Compound & Space group & Case & measured & Method & Remark & Result \\
\hline
InGa$_{5}$BAs$_{7}$ & R3m & - & - & PET-OMAD-S (machine-learned potential) & - & elastic constant C44 30.57 GPa; Poisson's ratio (Hill average) 0.276; Vickers hardness (empirical estimate) 5.336 GPa \\
Sc$_{2}$Pd$_{2}$Ga(100) & Immm & film 8.5 angstroms in thickness & - & vdW-DF3-opt1 & - & density of states within about 0.2 eV of the Fermi level 0.789 states/eV per atom \\
CaAg$_{2}$In & - & (10$\bar{1}$0) thin film, slab thickness of about 8 Å, indexed in the ordered cell, Ag atoms nearest the surface replaced with Zn & - & HSE06 & - & computed band gap 0.0 eV \\
HgSnAs$_{2}$ & I$\bar{4}$2d & substitutional Ge impurity at the Sn site, 1 out of 8 & - & r2SCAN & - & substitution energy 0.3 eV \\
In3Ga4As7 & R3 & neutral As vacancy (site 1 of 3), 28-atom cell, from the pure elements & - & LDA & doubtful: it includes the strain energy of another functional's geometry & formation energy 2.9 eV \\
Ru$_{2}$CoAl$_{3}$ & I4/mmm & - & - & SevenNet-0 (machine-learned potential) & - & bulk modulus 183 GPa \\
Mg3TaIr4 & P4/mmm & neutral Ta vacancy, 32-atom cell, from the pure elements & - & PET-OMat-S (machine-learned potential) & - & formation energy 5.2 eV \\
MgPd2Ga & Fm-3m & (110) surface, 8.7 Å film & - & r2SCAN-L & - & density of states within about 0.2 eV of the Fermi level 0.431 states/eV per atom \\
HfZrAuAg & P4mm & neutral Au-on-Zr antisite defect, 32-atom simulation cell & - & r2SCAN & - & mean outward shift of the defect site's first shell of neighbours -0.021 Å; largest shift of a host atom 0.157 Å \\
As$_{4}$S$_{3}$O & P1 & - & - & rVV10 & - & density 3.760 g/cm³; mean distance to the nearest neighbour 2.160 Å; lattice constant a 5.472 Å; lattice constant b 5.499 Å; lattice constant c 6.627 Å; mean distance from S to its 2 nearest neighbours 2.336 Å \\
WCo2Al & P4/mmm & - & - & r2SCAN+rVV10 & - & formation energy -0.2 eV per atom \\
SrRh2B2 & Fddd & - & volume = 15.02 Å³/atom (diffraction) & r2SCAN+D3(BJ)-ATM & - & volume 15 Å³ per atom \\
MgHfPt2As2 & I-42d & - & - & PET-OMAD-S (machine-learned potential) & - & bulk modulus 118 GPa \\
VMo4Ge3 & I4/mcm & (101) surface, 8.7 Å film & - & PET-MAD-S 1.6 (machine-learned potential) & - & surface energy 2.1 J/m² \\
MoNiCu$_{2}$(110) & P4mm & film 5.5 angstroms in thickness & - & PET-OMat-S (machine-learned potential) & - & surface energy 2.2 J/m² \\
body-centered cubic gold & - & Ti substitutional, 1 out of 32 & - & r2SCAN & doubtful: it includes the strain energy of another functional's geometry & substitution energy -1.0 eV \\